Computed values

crystal & space group & case & measured & method & remark & calculated minimum direct band gap [eV] \\
\hline
monoclinic TaNb2P3 & Cc, no. 9 & - & - & BLYP & doubtful: the gap is so narrow that the bands may be crossed or inverted & 0.136 \\
orthorhombic Y3GaO6 & Cmc2_1, no. 36 & -0.5% strain applied along the [001] axis & unstrained Y3GaO6 (Cmc21): band gap 5.49 eV (powder, UV-visible absorption) & PBE & - & 3.977 \\
tetragonal YSi2TaO8 & I-4m2, no. 119 & - & - & r2SCAN+rVV10 & - & 3.903 \\
tetragonal HfSnO4 & P4/mmm, no. 123 & at 12 GPa & - & HSE06@PBE & - & 2.821 \\
monoclinic Sc5YN6 & C2/m, no. 12 & - & - & r2SCAN & - & 1.062 \\
tetragonal HfO2 & P4_2/nmc, no. 137 & - & HfO2 (monoclinic, P21/c): smallest direct gap 5.61 eV (powder, 300 K, diffuse reflectance) & HSE06@PBE & - & 6.550 \\
cubic AlN & Pa-3, no. 205 & - & AlN (F-43m): smallest direct gap 5.93 eV (film, spectroscopic ellipsometry) & HSE06@PBE & - & 3.662 \\
tetragonal ordered Zr0.5Ti0.5O2 & P-4m2, no. 115 & at 12 GPa & Zr0.5Ti0.5O2 (alloy, Pbcn) at ambient pressure: band gap 3.65 eV (diffuse reflectance at room temperature) & PBEsol & - & 2.477 \\
monoclinic ordered Sc0.6Al0.4N & C2/m, no. 12 & -4.5% (100) biaxial strain, out-of-plane dimension fixed & - & LDA & doubtful: the gap is so narrow that the bands may be crossed or inverted & 1.101 \\
triclinic Ag2CdHgAs2S6 & P1, no. 1 & - & - & HSE06@PBE & - & 2.417 \\
trigonal AgCuCl2 & P3m1, no. 156 & - & - & HSEsol & - & 1.944 \\
monoclinic In5Al3P4As4 & Cm, no. 8 & - & - & PBEsol & - & 0.637 \\
monoclinic Sn2Ge2SeTe3 & Pm, no. 6 & -2.25% strain along the [100] axis, no transverse cell relaxation & - & HSE06@PBE & doubtful: the step to a band edge, which was taken from another method's bands, may not hold here & 0.656 \\
orthorhombic ordered Ge0.5Si0.5O2 & Cmmm, no. 65 & +2% (001) biaxial strain & - & GW (G0W0@PBE) & - & 5.063 \\
monoclinic ZrCl4 & P2/c, no. 13 & under +2.4% shear between [001] and [010] & - & LDA & - & 3.256 \\
GaAlN2 & Cm & - & - & RPBE & - & 2.872 \\